{"formula": "CsCl-type CsBr", "sg": "#221", "experiment": "band gap = 7.3 eV", "xc": "PBE0", "calculated band gap [eV]": 6.22}
{"formula": "Ga2Sn2S5", "sg": "#33", "experiment": "Ga2Sn2S5 (orthorhombic): band gap = 2.02 eV", "xc": "r2SCAN", "calculated band gap [eV]": 1.98}
{"formula": "Mg48Si34O85(OH)62", "sg": "#6", "xc": "HSE06+D3", "calculated band gap [eV]": 6.39}
{"formula": "galaxite (MnAl2O4)", "xc": "HSE06", "calculated band gap [eV]": 4.61}
{"formula": "Li2WO3(TeO3)", "sg": "#14", "xc": "r2SCANh", "calculated band gap [eV]": 4.82}
{"formula": "pseudobrookite-type MgTi2O5", "case": "on the r2SCAN structure", "experiment": "band gap = 3.6 eV (298 K)", "xc": "HISS", "calculated band gap [eV]": 5.29}
{"formula": "spinel ZnCr2O4", "case": "on the r2SCAN+U structure", "xc": "HISS", "calculated band gap [eV]": 5.90}
{"formula": "MnWO4", "sg": "#13", "xc": "vdW-DF3-opt2", "calculated band gap [eV]": 1.15}
{"formula": "AuTeI", "sg": "#14", "experiment": "optical gap = 0.9 eV (approximate value, spectral reflectance)", "xc": "HSEsol", "calculated band gap [eV]": 1.52}
{"formula": "RhAs3", "sg": "#204", "xc": "rVV10", "calculated band gap [eV]": 0.00}
{"formula": "HgCl2", "sg": "#62", "case": "on the r2SCAN+rVV10 structure", "experiment": "optical gap = 4.45 eV (300 K, optical absorption edge)", "xc": "r2SCANh", "calculated band gap [eV]": 3.96}
{"formula": "orthorhombic SiP", "case": "on the r2SCAN+rVV10 structure", "experiment": "band gap = 1.71 eV", "xc": "HSE06 with spin-orbit coupling", "calculated band gap [eV]": 1.86}